The neutral v_Ni defect in Rh-Co-Ni-Al compound RhCoNiAl in I-4m2 (32-atom supercell) was studied in r2SCAN+rVV10, where its density of electronic states g(E) within roughly 0.4 eV on either side of the Fermi level equals 0.695 states/eV per atom, its DOS spin polarization near E_F equals -51.83 % and its maximum site-projected spin moment equals 1.855 μ_B.
Within DFT (PBEsol), the (110) facet of Mn-Co-Al compound MnCo2Al in Fm-3m (slab thickness = 4.0 Å) is found to have an E_surf of 2.67 J m-2.
Within r2SCAN meta-GGA, the Hf-Fe-Ni compound Hf6Fe5Ni in Immm is found to have a Debye temperature derived from elastic moduli of 335.8 K.
The (111) facet of scandium indium nitride Sc6In2N in Fm-3m (slab thickness = 5.1 Å) was studied in DFT-LDA, where its workfunction equals 4.09 eV.
The In_Al defect in a sheet of AlAsSiS (1 in every 12 substituted) was studied in HSE06 hybrid DFT, where its computed largest eigenvalue gap in the neighborhood of the Fermi level equals 2.524 eV and its computed E_gap (HOMO-LUMO) equals 2.524 eV.
A neutral Ga-on-In antisite in InGa3N4 in P-4m2 (32-atom cell) was studied in mTASK, where its computed largest eigenvalue gap in the neighborhood of the Fermi level equals 1.765 eV and its computed E_gap (HOMO-LUMO) equals 1.765 eV. Experimentally, In0.25Ga0.75N (alloy, wurtzite, P63mc) has a band gap of 2.71 eV (film, spectroscopic ellipsometry).
Within HSE06 hybrid DFT, Sn-site vanadium in ilmenite cadmium metastannate (1 in every 8 substituted) (remark: doubtful) is found to have a computed largest eigenvalue gap in the neighborhood of the Fermi level of 1.808 eV. As measured, undoped CdSnO3 (ilmenite, R-3) has a band gap of 3.07 eV.
Within DFT (PBEsol), the aluminum hafnium niobium oxide AlHfNbO6 in P42nm is found to have an electron band mass of 1.15 m0.
The (100) surface of Pb3Sn2SeTe4 in Imm2 (8.9 Å film) was studied in DFT (PBEsol), where its E_surf equals 0.31 J m-2.
The In_Ge defect in copper germanium sulfide in Imm2 (1 in every 5 substituted) was studied in optPBE-vdW, where its density of electronic states g(E) within roughly 0.4 eV on either side of the Fermi level equals 0.254 states/eV per atom.
ordered HgSe0.25S0.75 in Pm was studied in r2SCAN+D3(BJ), where its heat of formation equals -0.23 eV atom⁻¹.
The (100) facet of Ta-Rh compound TaRh in Pmma (slab thickness = 20.4 Å) was studied in WC (remark: doubtful: it includes the strain energy of another functional's geometry), where its E_surf equals 2.50 J m-2.